Simulation summary

Crystal & Symmetry & System & Functional & Remark & Result & measured \\
\hline
SrMgSi2 & Pnma & - & r2SCAN meta-GGA & - & ε$_{2}$^inter(0.5 eV) 14; ε$_{2}$^inter(0.75 eV) 16; ε$_{2}$^inter(1 eV) 17; ε$_{2}$^inter(1.25 eV) 15; ε$_{2}$^inter(1.5 eV) 13; ε$_{2}$^inter(2 eV) 13 & - \\
brownmillerite Fe$_{2}$O$_{5}$Sr$_{2}$ & Pbcm & - & r2SCAN+U shifted to the HSE06 gap & - & static index of refraction (electronic only) 2.04; electronic dielectric constant 4.15; index of refraction at 589 nm 2.12; birefringence Δn at long wavelengths 0.042; 589 nm birefringence 0.049; V-number 17 & - \\
Gd$_{2}$Ge$_{2}$OSc$_{2}$ & I4/mmm & - & r2SCAN meta-GGA & - & Gd 5d orbital occupancy per atom 2.1; occupied Gd 5d band centre relative to E$_{F}$ -2.27 eV; Gd 4f orbital occupancy per atom 7.0; occupied Gd 4f band centre relative to E$_{F}$ -5.73 eV; Sc 3d orbital occupancy per atom 1.7; occupied Sc 3d band centre relative to E$_{F}$ -3.00 eV & - \\
K$_{2}$(H$_{6}$TeO$_{6}$)(NO$_{3}$)$_{2}$·2H$_{2}$O & P2$_{1}$/c & - & r2SCAN meta-GGA & - & cell volume per atom 11.0 Å^3/atom & volume = 11.25 Å³/atom (diffraction) \\
tetragonal ErMn$_2$Ge$_2$ & No. 139 & - & r2SCAN meta-GGA & 4f levels left out & theoretical bandgap 0.00 eV & - \\
TiAs2 & I4/mcm & - & r2SCAN meta-GGA & - & worst-axis ρ$_{0λ}$ 49.5 ×10⁻¹⁶ Ω m² & - \\
Cl$_{2}$Cu$_{3}$O$_{6}$Te$_{2}$ & C2/m & - & r2SCAN+U+rVV10 & - & average Bader charge of Cu 1.24 e; average Bader charge of Te 2.31 e; average Bader charge of Cl -0.66 e; average Bader charge of O -1.17 e & - \\
STaV & P2$_{1}$/c & - & r2SCAN meta-GGA & - & colour parameter L* 79; a* value -1; colour coordinate b* 0.00; C*$_{ab}$ 1 & - \\
B$_{4}$MgNb & P6/mmm & - & r2SCAN meta-GGA & - & cell volume per atom 9.4 Å^3/atom & - \\
ZrTa2Se6 & C2/m & - & r2SCAN+rVV10 & - & ε$_{2}$^inter(0.5 eV) 6.3; ε$_{2}$^inter(0.75 eV) 4.4; ε$_{2}$^inter(1 eV) 9.8; ε$_{2}$^inter(1.25 eV) 12; ε$_{2}$^inter(1.5 eV) 13; ε$_{2}$^inter(2 eV) 7.3 & - \\
BiCu & Pmma & - & r2SCAN+rVV10 & - & real relative permittivity (n² − k²) at 633 nm -1.6; imaginary dielectric function ε$_{2}$(633 nm) 19 & - \\
GaRh$_{2}$Y$_{4}$ & R$\bar{3}$m & - & r2SCAN meta-GGA & - & DOS at the Fermi level 0.56 per eV per atom & - \\
InY$_{5}$ & Amm2 & - & r2SCAN meta-GGA & - & cell volume per atom 31.0 Å^3/atom & - \\
YbCmS$_{3}$ & Cmcm & - & HSE06 hybrid DFT & - & theoretical smallest direct gap 1.86 eV & - \\
Li$_{2}$O$_{4}$Pu & Pnma & - & r2SCAN shifted to the HSE06 gap & - & static index of refraction (electronic only) 2.21; electronic dielectric constant 4.87; index of refraction at 589 nm 2.41; birefringence Δn at long wavelengths 0.126; 589 nm birefringence 0.353; direct-transition absorption onset at α = 1 × 10⁴ cm⁻¹ 2.54 eV & - \\
BiZr$_{2}$ & Cmcm & - & r2SCAN meta-GGA & - & Zr–Bi nearest-neighbor distance 3.05 angstrom & - \\
Co$_{2}$Mn$_{3}$ & R$\bar{3}$m & - & r2SCAN meta-GGA & - & DOS at the Fermi level 0.71 per eV per atom & - \\
Cr$_{5}$Te$_{6}$ & P$\bar{3}$1c & - & r2SCAN meta-GGA & - & Fermi-level density of states g(E$_{F}$) in the presence of SOC 0.39 per eV per atom & - \\
Cl$_{2}$CsF$_{2}$In & P4/mmm & - & r2SCAN+rVV10 shifted to the HSE06 gap & - & direct-transition absorption onset at α = 1 × 10⁴ cm⁻¹ 5.44 eV; theoretical optical absorption onset relative to E$_{g}$ 0.36 eV; direct-transition absorption onset at α = 10 × 10⁴ cm⁻¹ 6.40 eV; α at 589 nm (direct transitions only) 0.00 per μm; theoretical maximum power conversion efficiency of a 0.5 μm thick solar cell from direct absorption 0.0 % & - \\
Ag$_{3}$S$_{4}$Si & I$\bar{4}$2m & - & r2SCAN meta-GGA & - & colour parameter L* 40; a* value -4; colour coordinate b* -12; C*$_{ab}$ 12 & - \\
AtBr$_{2}$K & R$\bar{3}$m & - & r2SCAN+rVV10 shifted to the HSE06 gap & - & static index of refraction (electronic only) 1.82; electronic dielectric constant 3.31; index of refraction at 589 nm 1.90; birefringence Δn at long wavelengths 0.641; 589 nm birefringence 0.784; direct-transition absorption onset at α = 1 × 10⁴ cm⁻¹ 3.12 eV & - \\
BiIn$_{12}$Sn$_{6}$ & R$\bar{3}$m & - & r2SCAN meta-GGA & - & ε$_{2}$^inter(3 eV) 9.0; ε$_{2}$^inter(5 eV) 2.1 & - \\
Ag7PaSe6 & R3 & - & r2SCAN meta-GGA & - & mean Ag Bader volume 19.6 Å^3; mean Pa Bader volume 19.9 Å^3; mean Se Bader volume 29.6 Å^3 & - \\
Nb$_{2}$O$_{7}$U & Cmcm & - & r2SCAN+U & - & colour parameter L* 49; a* value 2; colour coordinate b* -1; C*$_{ab}$ 2 & - \\
B$_{2}$BaIr$_{2}$ & Fddd & - & r2SCAN meta-GGA & - & Drude plasma frequency 2.46 eV; rms band velocity at the Fermi level 4.03 ×10⁵ m/s; interconnect figure of merit ρλ 34.6 ×10⁻¹⁶ Ω m²; ω$_{p}$,min 2.32 eV; maximum plasma energy ħω_p 2.55 eV; ρλ product along the best axis 30.6 ×10⁻¹⁶ Ω m² & - \\
Na2Te2O7 & Imma & - & r2SCAN meta-GGA & - & G 81.0 GPa; Young modulus 196 GPa; Poisson's ratio σ 0.21; mass density 5.01 g/cm3; bulk modulus 110 GPa; universal anisotropy index (5G_V/G$_{R}$ + K$_{V}$/K$_{R}$ − 6) 0.23 & - \\
NiP$_{2}$RuSc & I$\bar{4}$m2 & - & r2SCAN meta-GGA & - & DOS at the Fermi level 0.59 per eV per atom & - \\
KPu(PO4)2 & C2/m & - & r2SCAN+U & - & valence band edge splitting ΔE$_{v}$ between spin channels 0.17 eV; opposite-spin conduction band edge above the CBM 0.54 eV & - \\
GaSc$_{6}$Sn$_{2}$ & P$\bar{6}$2m & - & r2SCAN meta-GGA & - & colour parameter L* 75; a* value 4; colour coordinate b* 6; C*$_{ab}$ 7 & - \\
SeSn$_{3}$Zr$_{5}$ & P6$_{3}$/mcm & 119Sn Mössbauer spectroscopy & r2SCAN meta-GGA & - & isomer shift (IS) at the Sn site relative to CaSnO$_{3}$ or SnO$_{2}$ 1.69 mm/s; quadrupole splitting (QS) at the Sn site -1.04 mm/s; main component V$_{zz}$ of the EFG tensor at Sn 12.1 ×10²¹ V/m²; asymmetry parameter η of the Sn EFG tensor 0.52 & - \\
Cl$_{6}$Fr$_{2}$NaTl & Fm$\bar{3}$m & - & r2SCAN with spin–orbit coupling & - & hole-band spin splitting 0.00 meV; valence-band spin-splitting constant 0.00 eV Å; conduction-band spin splitting 0.00 meV; spin-splitting parameter α of the conduction band 0.00 eV Å & - \\
B2 KCl & Pm-3m & - & r2SCAN+rVV10 & - & Pugh ratio (K/G) 1.72; longitudinal speed of sound 4.34 km/s; shear sound velocity 2.48 km/s; mean sound speed 2.76 km/s; Debye characteristic temperature 277 K; minimal lattice thermal conductivity (k$_{min}$) 0.59 W/mK & KCl (sylvite, Fm-3m): longitudinal speed of sound = 3.88 km/s (isotropic polycrystal average), transverse speed of sound = 2.18 km/s (isotropic polycrystalline average), Debye temperature = 230 K \\